We ran B3LYP-D3(BJ) on methoxyboron dichloride (100 °C) and found that its E_saddle (oxide) is 0.39 eV and its surface reaction energy on oxide is -0.62 eV.
When TiN: the TiN(001) surface with 1 O and 2 H added, and 1 Ti removed, structure e525e0 is calculated with r2SCAN meta-GGA, the relative energy (starting structure = 0) is -0.59 eV.
When 4H-SiC (space group P63mc) is calculated with r2SCAN meta-GGA, the formation energy is -0.3 eV atom⁻¹. Experimentally, it has a formation enthalpy of -66.6 kJ/mol (4H).
When bismuth arsenate (space group I41/amd) is calculated with r2SCAN meta-GGA, the mean atomic volume is 14 Å³ per atom. Experiment gives BiAsO4 (P21/c) a volume of 13.35 Å³/atom (diffraction).
We ran r2SCAN meta-GGA on RbGa(HPO3)2 (space group P-3m1) and found that its magnetic moment is 0.0 Bohr magnetons per atom.
We ran r2SCAN+rVV10 on sodium yttrium chloride (space group R3) and found that its formation energy is -2.4 eV atom⁻¹.
When CaCuSi (space group P63/mmc) is calculated with r2SCAN meta-GGA, the density is 3.63 g/cm^3, the energy relative to the most stable decomposition products is 15 meV/atom, the E_coh per atom is 3.97 eV atom⁻¹ and the DOS at E_F is 0.81 per eV per atom.
We ran our DFT code (PBEsol) on MoS2: monolayer MoS2 with 3 O added, structure ebea53 and found that its relative energy (starting structure = 0) is -1.82 eV.
When BaBe2Ge2(112) surface (space group I4/mmm) is calculated with DFT (PBE), the surface energy per unit area is 0.5 J m-2.
When Ni5Cu2 (space group C2/m) is calculated with r2SCAN meta-GGA, the mean atomic volume is 11 Å³ per atom.
When ZrNF (space group R-3m) is calculated with HSE06 hybrid DFT, the theoretical direct band gap is 3.19 eV.
When CsCuTeS3 (space group P213) is calculated with HSE06 hybrid DFT, the theoretical energy band gap is 2.8 eV. When CsCuTeS3 (cubic) is measured, the band gap is 2.15 eV.
We ran r2SCAN meta-GGA on Ca2BiI (space group R-3m) and found that its formation energy is -1.4 eV atom⁻¹.
When KCu3Te2 (space group C2/m) is calculated with r2SCAN+rVV10, the theoretical direct band gap is 0.59 eV.
We ran r2SCAN meta-GGA on NpAs2 (space group P4/nmm) and found that its density is 9.78 g/cm^3, its energy relative to the most stable decomposition products is 6 meV/atom, its E_coh per atom is 4.29 eV atom⁻¹ and its DOS at E_F is 0.39 per eV per atom.
We ran r2SCAN+rVV10 on Cd(OH)2·H2O (space group P21/m) and found that its density is 3.92 g/cm^3, its energy relative to the most stable decomposition products is 7 meV/atom and its E_coh per atom is 3.54 eV atom⁻¹.
When CsCl-type IrGa (space group Pm-3m) is calculated with r2SCAN meta-GGA, the density is 15.69 g/cm^3, the E_coh per atom is 5.41 eV atom⁻¹ and the DOS at E_F is 0.26 per eV per atom.
When Pd(100)|NiO|NiO|MgO at +1.3% strain is calculated with VASP (PBE+U), the φ is 3.28 eV, the energy of ordering is 53.2 meV and the interface separation work (W_sep) is 0.809 J m-2.
We ran band alignment in G0W0 (on r2SCAN's bands) on the (001) surface of Li2PbZnO4 (space group I-42m) and found that its G0W0 ionization potential of the most stable surface is 5.68 eV and its EA (G0W0) is 3.04 eV.
When Td-tantalum iridium telluride is calculated with r2SCAN+rVV10, the mean atomic volume is 27 Å³ per atom.
When LiAl2PN4 (space group I-42m) is calculated with HSE06 hybrid DFT, the theoretical direct band gap is 5.12 eV.
We ran our DFT code (PBEsol) on Ru: the Ru(0001) surface with 1 C and 3 O added, structure fc623f and found that its relative energy (starting structure = 0) is -0.46 eV.
When RbNa2BaH5 (space group C2) (element: H, temperature: 600, vacancies: 2) is calculated with PET-MAD, by classical dynamics, the log10 H self-diffusivity (or upper limit) in MD simulations with a universal machine-learned force field at T = 600 K and 2% H-site vacancy concentration is -5.35 cm²/s and the log₁₀ σ_H (ionic, 600 K, 2% of H sites vacant, universal-potential MD, value or upper limit) is -0.16 S/cm.
We ran r2SCAN+rVV10 on bismuthyl nitrate (space group Pcca) and found that its magnetic moment is 0.0 Bohr magnetons per atom.